tetragonal WSi2, +2% (001) biaxial strain by MACE-MPA-0 (machine-learned potential) -> volume 14 Å³/atom; vs experiment: unstrained WSi2 (I4/mmm): volume 13.48 Å³/atom (diffraction)
Al3Ga2InN6 (#8) by PET-OMat-S (machine-learned potential) -> volume 12 Å³/atom
cubic ZnS by PBEsol+D3(BJ) -> volume 19 Å³/atom; vs experiment: volume 19.78 Å³/atom (diffraction)
CdPtC2 (#129), under an applied pressure of 15 GPa by PET-OMat-S (machine-learned potential) (remark: doubtful: it relaxed to a cell whose proportions differ from the given one's by over 8%) -> volume 13 Å³/atom
Si2GeO6 (#21), -0.8% (001) biaxial strain by rigid-ion Morse (force field) -> volume 15 Å³/atom
zircon-type ScPO4, ε_[110] = +1.5%, uniaxial by PET-MAD-S 1.6 (machine-learned potential) -> volume 11 Å³/atom; vs experiment: unstrained ScPO4 (I41/amd): volume 10.50 Å³/atom (diffraction)
Ta2MoCo9 (R3m) by MACE-MPA-0 (machine-learned potential) -> volume 12 Å³/atom
TiZr2O6 (#164) by SevenNet-l3i5+D3(BJ) (machine-learned potential) -> volume 11 Å³/atom